DFT results

We ran r2SCAN on Nb3Co [Pm-3n] and found that its average volume per atom is 16.1 Å³/atom.

Measurements on Cr2GaN (P63/mmc) find an ordered moment of 1.56 μB (for Cr, 6 K, neutron powder diffraction). We ran HSE06 on Cr2GaN (chromium gallium nitride) [R3m, No. 160] (remark: doubtful: differences from other cells or methods may come from unequal k-meshes, smearings or other settings) and found that its maximum local spin moment is 2.277 Bohr magnetons.

When Pb substituting for Si in Y2Pt4Ga3Si [P-4m2] (1 in 4) is calculated with optB88-vdW, the D(E) averaged from about 0.4 eV below to about 0.4 eV above EF is 0.472 states/eV per atom.

When a substitutional P impurity at the C site (next to 6 W) in Hf2W2C3Si [P63/mmc, No. 194] (x_P = 16.7%) is calculated with PBEsol, the D(E) averaged from about 0.4 eV below to about 0.4 eV above EF is 0.371 states/eV per atom.

When beta-SrSi2 [I41/amd] is calculated with r²SCAN+SOC, the D(E) averaged from about 0.4 eV below to about 0.4 eV above EF is 0.282 states/eV per atom.

When a neutral Bi vacancy defect (site 2 of 2) in Sc4PAsBi2 [P2/m, No. 10] (32-atom supercell) is calculated with PBEsol, the D(E) averaged from about 0.4 eV below to about 0.4 eV above EF is 0.461 states/eV per atom.

We ran r2SCAN on intermetallic MoRuIr6Co4 [P-1, No. 2] (remark: doubtful) and found that its aggregate shear-wave velocity VS is 2.999 km/s and its Debye temperature (elastic) is 419.8 K.

When a neutral He interstitial in SrCuP (strontium copper phosphide) [P-6m2, No. 187] (24-atom supercell) is calculated with PBEsol, the D(E) averaged from about 0.4 eV below to about 0.4 eV above EF is 0.231 states/eV per atom.